DFT results

ScInGa2O6 [R3] / SevenNet-l3i5 (machine-learned potential) / θ_D from the mean sound velocity 500.4 K
ordered In₀.₂Ga₀.₄Al₀.₄P [Imm2, #44] / DFT-LDA / lattice parameter a 3.887 Å / lattice constant b 3.891 Å / c lattice constant 27.53 Å
W₂Mo [I4/mmm, #139], (001) surface, thickness t = 14.2 Å / PET-OMat-S (machine-learned potential) / specific surface energy 3.90 J/m2
ordered Ga₀.₅Al₀.₅N [C222, #21], point defect Hg_Al, -0.5% biaxial strain in the (110) plane (cubic {100}), 1 in 8 substituted / DFT (PBE) / energy of substitution 7.02 eV
Ag₃Cl₂F [I4/mmm, #139] / DFT (PBEsol) / ρ_calc 6.234 g/cc / mean nearest-neighbor separation 2.426 Å / lattice parameter a 3.787 Å / c lattice constant 15.36 Å / F–neighbour distance averaged over the 6 closest atoms 2.569 Å / Cl–neighbour distance averaged over the 6 closest atoms 2.676 Å
Mg3ZnSSeTe2 [Pm] / PET-OMat-S (machine-learned potential) / G_Hill 15.94 GPa / aggregate Young's modulus Y (VRH) 42.42 GPa / highest zone-center phonon frequency of the computed cell 318.1 1/cm / ΔH_mix relative to Mg₄SSeTe₂ (Pm) and Zn₄SSeTe₂ (Pm) 28.36 meV/atom / ν_VRH 0.330 / polycrystalline longitudinal sound velocity 4.133 km s⁻¹
Si₂CGe [P3m1, #156], neutral point defect C_Ge (site 1 of 2), 32 atoms per supercell, pure elements as reference / PET-OMat-S (machine-learned potential) / ΔE_f -1.03 eV
ZrTa₂Si₆ [C222, #21] / DFT (PBE) / volume per atom 15.3 Å^3/atom
Cd6Zn4S6TeSe3 [P1] / PET-OMAD-S (machine-learned potential) / E_f -0.63 eV/atom
ordered NbAs₀.₅P₀.₅ [Imm2, #44], (010) surface, thickness t = 6.8 Å / revPBE+SOC / work function φ 4.49 eV
marcasite iron ditelluride / DFT (r2SCAN) / E_f -0.07 eV/atom; vs measured: formation enthalpy = -17.2 kcal/mol (298 K)
alpha-GeSe [Pnma], sheet, 3 layers / hybrid DFT (HSE06) / theoretical smallest direct gap 1.420 eV; vs measured: GeSe (Pnma): smallest direct gap = 1.52 eV (nanostructure, 4 layers, diffuse reflectance)
InAl3N4 [Cm], (010) surface, 6.4 Å film / PET-OMAD-S (machine-learned potential) / specific surface energy 1.88 J/m2
WTi₃C₄ [C2/m, #12] / rev-vdW-DF2 / DOS within ~0.4 eV of E_F 0.281 states/eV per atom
ZrAg₅Sn₂ [Pmm2, #25] / DFT (PBEsol) / DOS within ~0.4 eV of E_F 0.426 states/eV per atom
PbSe (lead monoselenide), slab cut parallel to the (110) plane, approx. thickness 15 Å, Sn instead of the outermost Pb / DFT (PBE) / IP 4.45 eV